DFT results

Formula  Symmetry  System  expt.  Functional  Result
Ni3As4O6F6  I-43m  -  -  DFT (r2SCAN)  largest local spin magnetic moment μ_spin 1.750 Bohr magnetons
LaCo5  Cccm  -3.6% uniaxial strain along [010], other dimensions held  unstrained LaCo5 (P6/mmm): ordered moment 1.6 μB (for Co, 293 K, time-of-flight neutron powder diffraction)  DFT (LDA)  largest local spin magnetic moment μ_spin 1.016 Bohr magnetons; uniaxial stress σ (positive in tension) -7.180 GPa
Cs2MnCoF6  P4/mmm, tetragonal  -  -  DFT (r2SCAN)  largest local spin magnetic moment μ_spin 4.630 Bohr magnetons
LiLa2RuO6  P2_1/c, monoclinic  -2.25% biaxial strain in (010), no Poisson relaxation  unstrained LiLa2RuO6 (P21/c): ordered moment 2.2 μB (powder, for Ru, neutron diffraction)  vdW-DF2  largest local spin magnetic moment μ_spin 1.778 Bohr magnetons
BaSrMn2O6  P-6m2  spins alternating (0001) planes  -  DFT-PBEsol  largest local spin magnetic moment μ_spin 2.384 Bohr magnetons; energy referenced to the solution from a ferromagnetic initial guess -294.5 meV per Mn atom
Fe5AgF12  Cmmm, orthorhombic  -  -  DFT (r2SCAN)  largest local spin magnetic moment μ_spin 3.920 Bohr magnetons
NaV2O5  Pmmn  -  -  hybrid DFT (HSE06)  largest local spin magnetic moment μ_spin 0.628 Bohr magnetons
Na2CoSnO4  C2/m  -2% biaxial strain in the (001) plane  -  DFT-PBE  largest local spin magnetic moment μ_spin 2.475 Bohr magnetons; strain energy Es 6.163 meV/atom; average of the two in-plane principal stresses (tension taken as positive) -4.343 GPa